- tetragonal In2PtIr [P4/mmm, No. 123]: DFT (r2SCAN) field gradient Vzz (Ir) 11.8 ×10²¹ V/m², field gradient's asymmetry (Ir) 0.00, quadrupole coupling size (Ir) 232 MHz, highest NQR line (Ir) 116 MHz, field gradient Vzz (Pt) 7.56 ×10²¹ V/m², field gradient's asymmetry (Pt) 0.00
- triclinic AuHgNa2Br6 [P1, No. 1]: r2SCAN+rVV10 quadrupole coupling size (Au) 104 MHz, highest NQR line (Au) 51.9 MHz
- orthorhombic CdSiAsP [I212121, No. 24]: DFT (r2SCAN) rms displacement at 298 K (Cd, a) 0.112 Å, rms displacement at 298 K (Cd, b) 0.110 Å, rms displacement at 298 K (Cd, c) 0.121 Å, rms displacement at 298 K (Si, a) 0.085 Å, rms displacement at 298 K (Si, b) 0.085 Å, rms displacement at 298 K (Si, c) 0.083 Å
- triclinic V2OsRbO8 [P-1, No. 2]: DFT (r2SCAN) electrons per atom (filled shells, O 2p) 4.8, band centre from the valence band top (filled shells, O 2p) -3.45 eV
- 1L MoSSe (Se side down)/Rh(110): r2SCAN+rVV10 change of vacuum level on adding the sheet 0.642 eV
- tetragonal Mn5V4Nb [P4/mmm, No. 123]: r2SCAN + spin-orbit coupling magnetic anisotropy constant 0.40 MJ/m³, magnetic anisotropy energy 0.038 meV per magnetic atom
- rhombohedral nickel(II) perchlorate [R-3, No. 148], evaluated at temperature T = 300 K: r2SCAN+rVV10 lattice thermal conductivity within one 100 nm grain (a) 3.1 W/(m K), lattice thermal conductivity within one 100 nm grain (b) 3.1 W/(m K), lattice thermal conductivity within one 100 nm grain (c) 1.2 W/(m K)
- Ni3Sn4(100) on MgS(100): r2SCAN+rVV10 interface dipole 1.03 eV
- In0.125Al0.875P0.4375Sb0.5625/Zn0.8125Mg0.1875S0.3125Se0.0625Te0.625 heterojunction, (110) orientation, at the in-plane lattice constant of InP: HSE06 + spin-orbit coupling (remark: this method failed a lab check: barrier for electrons) electron barrier from the first layer into the second 0.022 eV
- tetragonal IrRh6Cr [P4/mmm, No. 123]: r2SCAN + spin-orbit coupling orbital moments (spins along c, Cr) 0.012 μB
- orthorhombic OsTm3 [Pnma, No. 62], Os-189 Mossbauer data: DFT (r2SCAN) quadrupole coupling (Os) 9.57 mm/s, field gradient Vzz (Os) 13.4 ×10²¹ V/m², field gradient's asymmetry (Os) 0.21
- monoclinic ZrSrSi2O7 [P21/c, No. 14], mobile holes (h⁺): r2SCAN + spin-orbit coupling (remark: The holes are so heavy that they may hop rather than move in bands, which the calculation assumes) highest power factor over relaxation time (600 K) 6.6 ×10¹⁰ W/(m K² s), highest power factor over relaxation time (900 K) 7.3 ×10¹⁰ W/(m K² s)
- triclinic WCu2O4 [P-1, No. 2]: GW (G₀W₀@r2SCAN) calculated band gap 2.19 eV [experiment: WCu2O4 (P1): band gap = 1.97 eV (powder, diffuse reflectance)]
- Ba2Bi2O7 [Imma], Cl on O's site, site 4e at 0 0.25 0.85, in equilibrium with the phases into which the crystal would decompose: r2SCAN with HSE06 band edges (remark: further charges may be stable) formation energy with Fermi level at valence band top (charge +1) 0.06 eV, formation energy with Fermi level at valence band top (charge 0) 1.48 eV
- hexagonal AlNiLa3S7 [P63, No. 173]: DFT (r2SCAN) mean field temperature 121 K, Curie Weiss temperature -121 K
- ScFe3Rh4 [P4/mmm]: r2SCAN + spin-orbit coupling orbital moments (spins along c, Rh) 0.058 μB, orbital moments (spins along a, Rh) 0.058 μB
- rhombohedral lanthanum aluminum oxide, nearest-neighbor H_i–Mg_Al pair: hybrid DFT (HSE06) (remark: a level of Mg_Al–H_i may be missing; shallow levels aren't counted) highest stable charge 2 e, lowest stable charge -2 e
- orthorhombic FeMn2S4 [Imma, No. 74]: r2SCAN + spin-orbit coupling magnetic anisotropy constant 0.16 MJ/m³, magnetic anisotropy energy 0.042 meV per magnetic atom, magnetic anisotropy field 1.1 T, magnetic hardness parameter 1.23, bound on the energy product 26 kJ/m³
- tetragonal IrCo2Nb2 [P4/mbm, No. 127]: DFT (r2SCAN) field gradient Vzz (Ir) 16.8 ×10²¹ V/m², field gradient's asymmetry (Ir) 0.00, quadrupole coupling size (Ir) 331 MHz, highest NQR line (Ir) 166 MHz
- LaMnNiSi2 [I-4m2]: DFT (r2SCAN) Curie temperature 486 K, mean field temperature 588 K, Curie Weiss temperature 588 K, magnon bandwidth 100 meV, spin wave stiffness 379 meV Å², exchange stiffness 7.0 pJ/m
- monoclinic tungstic oxide [P21/c, No. 14], S_O center, 4e site at (0.22, 0.04, 0.51), most favorable growth conditions for the defect: r2SCAN with HSE06 band edges (remark: further charges may be stable) formation energy with Fermi level at valence band top (charge +1) -0.28 eV, formation energy with Fermi level at valence band top (charge 0) 1.73 eV
- tetragonal AlGaCu2Te4 [I-4, No. 82]: GW (G₀W₀@r2SCAN) calculated band gap 1.71 eV [experiment: AlGaCu2Te4 (alloy, I-42d): band gap = 1.65 eV (film, optical absorption)]
- monoclinic AuMnTe4 [C2/m, No. 12]: r2SCAN + spin-orbit coupling orbital moments (spins along [1 0 −0.19], Mn) 0.059 μB
- glassy antimony-tellurium (18 at.% Sb and 82 at.% Te): r2SCAN with HSE06's shift calculated Tauc gap 0.788 eV
- monoclinic CdNaF4 [P21/c, No. 14]: r2SCAN shifted to the HSE06 gap direct absorption at 589 nm 16 per μm
- NaTeI4 [I-4m2]: r2SCAN+rVV10 daylight through a 10 nm film 59 %
- monoclinic ZrCu2Se2S [C2/m, No. 12], mobile holes (h⁺): r2SCAN + spin-orbit coupling (remark: The undoped crystal's own electrons and holes change the coefficient by 10 μV/K or more up to 10¹⁸ per cm³ at 600 K and up to 10¹⁹ at 900 K, and the second set's often at heavier doping and lower temperature too. Those values hang on the gap, and on giving electrons and holes the same relaxation time. r2SCAN usually makes a gap too narrow) Seebeck coefficient at 900 K (doping 1e+18 per cm³) 0 μV/K
- monoclinic CdHg2K2Te4 [C2/m, No. 12]: r2SCAN+rVV10 quadrupole coupling size (Hg) 153 MHz, highest NQR line (Hg) 85.3 MHz
- Sr2IrGe [Amm2]: DFT (r2SCAN) daylight through a 10 nm film 35 %
- cubic IrFeNbMg [F-43m, No. 216]: DFT (r2SCAN) plasma frequency 2.36 eV, rms Fermi velocity 2.67 ×10⁵ m/s, resistivity times mean free path 27.0 ×10⁻¹⁶ Ω m²
- amorphous La2O3, interstitial Ni, mean over sites: hybrid DFT (HSE06) (remark: this method failed its lab check; a learned potential made the glass) effective correlation energy U (charge +2) 1.52 eV, effective correlation energy U (charge +1) 0.96 eV
- monoclinic mercury(II) hydroxide nitrate [P21/c, No. 14]: r2SCAN+rVV10 field gradient Vzz (Hg) -45.6 ×10²¹ V/m², field gradient's asymmetry (Hg) 0.04, quadrupole coupling size (Hg) 427 MHz, highest NQR line (Hg) 213 MHz, field gradient's asymmetry (N) 0.29